Computed values

r²SCAN run on CsHfBr3 in P6_3/mmc finished: theoretical band gap = 0.00 eV
r2SCAN50 run on stannite-type Cu2HgSiTe4 finished: theoretical band gap = 3.00 eV
PBEsol run on In2Al4As5Sb in P3m1 finished: theoretical band gap = 0.31 eV
r²SCAN run on Hf2ZrTiN4 in C2/m, -1% uniaxial strain along [100] finished: theoretical band gap = 0.00 eV
OFR2 run on Mg3Sc2Co2 in C2/m, -0.8% uniaxial strain along [001] finished: theoretical band gap = 0.00 eV
LDA run on V2CrC6 in P6/mmm, on the lattice of V2CrB6 finished: theoretical band gap = 0.00 eV
HSE06 run on Cu4AlGa3Te8 in P1 finished: theoretical band gap = 1.07 eV [measured: CuAl0.25Ga0.75Te2 (alloy, I-42d): band gap 1.34 eV (nanostructure)]
HSE06 run on Sn2TeSe in P-6m2 finished: theoretical band gap = 0.00 eV
LDA run on K5CuAs2 in R-3m finished: theoretical band gap = 0.54 eV
PBEsol run on SrCaPd2In4Si2 in C2 finished: theoretical band gap = 0.00 eV
optPBE-vdW run on UIr in P2_1/c finished: theoretical band gap = 0.00 eV [measured: band gap 0 eV (a metal, no gap)]
GW (G0W0 from r2SCAN) run on chalcopyrite copper thiogallate, +1.5% uniaxial strain along [100], other dimensions held finished: theoretical band gap = 1.60 eV [measured: unstrained CuGaS2 (chalcopyrite, I-42d): band gap 2.5 eV]
GW (G0W0 from r2SCAN) run on KInF3 in R3 finished: theoretical band gap = 6.23 eV
HSE03 run on Sr4PdCuZn2 in P-6m2, on the lattice of Ba4PdCuZn2 finished: theoretical band gap = 0.00 eV
MN12-SX run on distorted-rutile niobium(IV) oxide in I4_1/a, +3.6% shear strain between [001] and [110] finished: theoretical band gap = 1.69 eV [measured: unstrained NbO2 (I41/a): band gap 0.88 eV]
B1WC run on HfSn2SSe5 in P3m1 finished: theoretical band gap = 1.46 eV
PBE0-1/3 run on MgHg3S2Se2 in R3m, +2% biaxial strain in the (0001) plane finished: theoretical band gap = 1.61 eV
rMS-RPBEl run on MoTaS4 in P-6m2 finished: theoretical band gap = 0.00 eV
r²SCAN run on Hg4Zn3Te7 in R3m, R3m order with 43% unlike pairs finished: theoretical band gap = 0.17 eV
DD-r2SCANH run on lithium triniobate in P2_1/c finished: theoretical band gap = 5.22 eV [measured: band gap 3.89 eV (powder, optical absorption edge)]
SCAN run on ZrMnGe in I4/mmm, +1.5% uniaxial strain along [001] finished: theoretical band gap = 0.00 eV
HSE06 run on SnHg3S4 in P-43m, +1% biaxial strain in the (001) plane finished: theoretical band gap = 0.99 eV
PBEsol run on Sc4CoCu3 in P4/mmm, -3.6% biaxial strain in the (001) plane finished: theoretical band gap = 0.00 eV
BLYP run on PdPtMnTe6 in P312 finished: theoretical band gap = 0.00 eV